When Sc<sub>15</sub>Mo<sub>3</sub>N<sub>17</sub>F [#1] is calculated with DFT (r2SCAN), the lattice constant a is 7.035 Å, the b is 7.059 Å and the c-axis lattice parameter is 8.905 Å.
We ran DFT (r2SCAN) on CaCo<sub>2</sub>B<sub>2</sub>N [#139] and found that its lattice constant a is 3.445 Å, its c-axis lattice parameter is 10.41 Å, its density ρ is 5.204 g/cm3, its average nearest-neighbor distance is 1.819 Å and its shortest interatomic distance d<sub>min</sub> is 1.440 Å.
We ran DFT (r2SCAN) on W incorporated on the Mo sublattice in TiMoC [#109] (1 in 10) and found that its lattice constant a is 4.248 Å, its c-axis lattice parameter is 8.571 Å, its ⟨d<sub>NN</sub>⟩ (dopant site, 3-fold coordination) is 2.090 Å and its relative change in mean atomic volume is -0.066 %.
We ran DFT (r2SCAN) on Ni substituting for Cr in CrSbSe3 [Pnma] (1 in 8) and found that its lattice constant a is 9.333 Å, its b is 3.820 Å, its c-axis lattice parameter is 13.51 Å, its ⟨d<sub>NN</sub>⟩ (dopant site, 6-fold coordination) is 2.512 Å and its relative change in mean atomic volume is -0.726 %.
We ran DFT (r2SCAN) on Ga incorporated on the Si sublattice in NbCoSi [#129] (1 in 8) and found that its lattice constant a is 3.609 Å, its c-axis lattice parameter is 6.205 Å, its ⟨d<sub>NN</sub>⟩ (dopant site, 4-fold coordination) is 2.374 Å and its relative change in mean atomic volume is 0.851 %.
When As substituting for N (next to 4 In) in InGaN2 [P-4m2] (1 in 16) is calculated with DFT (r2SCAN), the lattice constant a is 3.395 Å, the c-axis lattice parameter is 9.655 Å, the ⟨d<sub>NN</sub>⟩ (dopant site, 4-fold coordination) is 2.449 Å and the relative change in mean atomic volume is 4.085 %.
When SrScPt<sub>2</sub>Ga<sub>2</sub> [#164] is calculated with DFT (r2SCAN), the lattice constant a is 4.394 Å, the c-axis lattice parameter is 7.413 Å, the density ρ is 8.870 g/cm3, the average nearest-neighbor distance is 2.741 Å and the shortest interatomic distance d<sub>min</sub> is 2.537 Å.
When a substitutional Mg dopant (12-fold site) in delta-chromium (6.25% Mg) is calculated with DFT (r2SCAN), the lattice constant a is 4.550 Å and the relative change in mean atomic volume is 2.751 %.
We ran DFT (r2SCAN) on Cs3SO4F [P-43m] and found that its lattice constant a is 5.937 Å.
We ran DFT (r2SCAN) on Cd incorporated on the Ca sublattice in CaPtPdIn [#216] (1 in 8) and found that its lattice constant a is 6.691 Å, its ⟨d<sub>NN</sub>⟩ (dopant site, 8-fold coordination) is 2.779 Å and its relative change in mean atomic volume is -1.069 %.
We ran hybrid DFT (HSE06) on Cs5CuBi2 [R-3m] and found that its lattice constant a is 6.593 Å, its c-axis lattice parameter is 30.41 Å, its density ρ is 4.987 g/cm3, its average nearest-neighbor distance is 3.441 Å and its average nearest-neighbor distance around Cs (CN = 8) is 4.073 Å.
We ran DFT (r2SCAN) on Hg incorporated on the Al sublattice in delafossite silver aluminate [#166] (1 in 7) and found that its lattice constant a is 2.955 Å, its c-axis lattice parameter is 18.44 Å, its ⟨d<sub>NN</sub>⟩ (dopant site, 6-fold coordination) is 2.230 Å and its relative change in mean atomic volume is 5.519 %.
When Ta5Al3 [Cmmm] is calculated with DFT (r2SCAN), the lattice constant a is 8.549 Å, the b is 8.701 Å and the c-axis lattice parameter is 3.660 Å.
When Zn incorporated on the Ta sublattice in theta-tantalum nitride [#187] (1 in 18) is calculated with DFT (r2SCAN), the lattice constant a is 2.941 Å, the c-axis lattice parameter is 2.870 Å, the ⟨d<sub>NN</sub>⟩ (dopant site, 6-fold coordination) is 2.310 Å and the relative change in mean atomic volume is -0.158 %.
We ran hybrid DFT (HSE06) on Y incorporated on the Lu sublattice in Lu<sub>2</sub>MoO<sub>6</sub> [#121] (1 in 8) and found that its lattice constant a is 4.027 Å, its c-axis lattice parameter is 15.15 Å, its ⟨d<sub>NN</sub>⟩ (dopant site, 6-fold coordination) is 2.274 Å and its relative change in mean atomic volume is 0.513 %.
When Sc incorporated on the La sublattice in La<sub>2</sub>RhCo<sub>3</sub>As<sub>4</sub> [#115] (12.5% Sc) is calculated with DFT-PBEsol, the lattice constant a is 4.151 Å, the c-axis lattice parameter is 9.478 Å, the ⟨d<sub>NN</sub>⟩ (dopant site, 17-fold coordination) is 3.124 Å and the relative change in mean atomic volume is -1.274 %.
We ran DFT (r2SCAN) on Ba substituting for La in SrLaAuIn [F-43m] (1 in 8) and found that its lattice constant a is 7.829 Å, its ⟨d<sub>NN</sub>⟩ (dopant site, 8-fold coordination) is 3.544 Å and its relative change in mean atomic volume is 1.381 %.
We ran DFT (r2SCAN) on LaNbSi<sub>3</sub> [#194] and found that its lattice constant a is 6.219 Å, its c-axis lattice parameter is 5.838 Å, its density ρ is 5.367 g/cm3, its average nearest-neighbor distance is 2.601 Å and its shortest interatomic distance d<sub>min</sub> is 2.409 Å.
We ran DFT-PBEsol on Zn<sub>3</sub>Mo<sub>2</sub>O<sub>9</sub> [#11] and found that its lattice constant a is 7.777 Å, its b is 7.091 Å, its c-axis lattice parameter is 8.393 Å and its lattice parameter β (conventional cell) is 117.3 deg. When it is measured, a = 7.757, b = 7.132, c = 8.37 Å (diffraction, on the paper's own axes).
We ran DFT (r2SCAN) on N incorporated on the Se sublattice (site 1 of 2) in Y<sub>4</sub>AsSe<sub>3</sub> [#139] (1 in 12) and found that its lattice constant a is 5.732 Å, its c-axis lattice parameter is 11.46 Å, its ⟨d<sub>NN</sub>⟩ (dopant site, 6-fold coordination) is 2.555 Å and its relative change in mean atomic volume is -2.315 %.
When Ta incorporated on the Zr sublattice in ZrI<sub>2</sub>Cl [#40] (1 in 8) is calculated with r2SCAN+D3(BJ), the lattice constant a is 6.281 Å, the b is 7.295 Å, the c-axis lattice parameter is 12.42 Å, the ⟨d<sub>NN</sub>⟩ (dopant site, 8-fold coordination) is 2.802 Å and the relative change in mean atomic volume is -0.811 %.
We ran DFT (r2SCAN) on Se incorporated on the Te sublattice (site 4 of 4) in ordered Hg<sub>0.25</sub>Zn<sub>0.75</sub>Te [#1] (1 in 16) and found that its lattice constant a is 4.373 Å, its b is 7.598 Å, its c-axis lattice parameter is 7.597 Å, its ⟨d<sub>NN</sub>⟩ (dopant site, 4-fold coordination) is 2.565 Å and its relative change in mean atomic volume is -1.251 %.
We ran DFT (r2SCAN) on K2IrBr6 [Fm-3m] and found that its lattice constant a is 10.30 Å. Experimentally, it has a = 10.293 Å (270 K, synchrotron powder XRD).
We ran DFT-PBEsol on a film, in (001) orientation, of ordered LaP<sub>0.8</sub>As<sub>0.2</sub> (about 11 Å thick ({110} on the underlying cubic axes)) and found that its lattice constant a is 4.247 Å, its b is 6.004 Å, its average nearest-neighbor distance is 2.898 Å and its geometric thickness (center to center of the outermost atoms) is 8.333 Å.
We ran DFT (r2SCAN) on Ba2SrCaS4 [P2/m] and found that its lattice constant a is 7.520 Å, its b is 4.343 Å and its c-axis lattice parameter is 7.557 Å.
We ran DFT (r2SCAN) on LaYNiCu [#38] and found that its lattice constant a is 4.383 Å, its b is 3.809 Å and its c-axis lattice parameter is 10.70 Å.
We ran DFT (r2SCAN) on Sb substituting for P in Ni5InP [P4/mmm] (1 in 4) and found that its lattice constant a is 3.710 Å, its c-axis lattice parameter is 6.414 Å, its ⟨d<sub>NN</sub>⟩ (dopant site, 8-fold coordination) is 2.425 Å and its relative change in mean atomic volume is 3.962 %.
When Ti incorporated on the Zn sublattice (site 1 of 3) in 6H-zinc sulfide [#186] (1 in 18) is calculated with DFT (r2SCAN), the lattice constant a is 3.821 Å, the c-axis lattice parameter is 18.76 Å, the ⟨d<sub>NN</sub>⟩ (dopant site, 4-fold coordination) is 2.440 Å and the relative change in mean atomic volume is 1.180 %.
We ran HSE06+D3 on scandium thiophosphate [#2] and found that its lattice constant a is 6.204 Å, its b is 6.468 Å, its c-axis lattice parameter is 6.821 Å, its density ρ is 2.512 g/cm3, its average nearest-neighbor distance is 2.110 Å and its average nearest-neighbor distance around P (CN = 4) is 2.031 Å.
When Ca<sub>5</sub>PdAg<sub>4</sub> [#123] is calculated with DFT (r2SCAN), the lattice constant a is 3.639 Å, the c-axis lattice parameter is 18.30 Å, the density ρ is 5.057 g/cm3, the average nearest-neighbor distance is 3.145 Å and the shortest interatomic distance d<sub>min</sub> is 3.070 Å.
When ordered In<sub>0.125</sub>Ga<sub>0.875</sub>As<sub>0.125</sub>P<sub>0.875</sub> [#6] (middle pair) is calculated with hybrid DFT (HSE06), the lattice constant a is 7.848 Å, the b is 7.851 Å, the c-axis lattice parameter is 11.08 Å and the d<sub>min</sub>(As–As) is 5.489 Å.
When TaNiSi [#62] is calculated with DFT (r2SCAN), the lattice constant a is 6.181 Å, the b is 3.667 Å and the c-axis lattice parameter is 7.012 Å.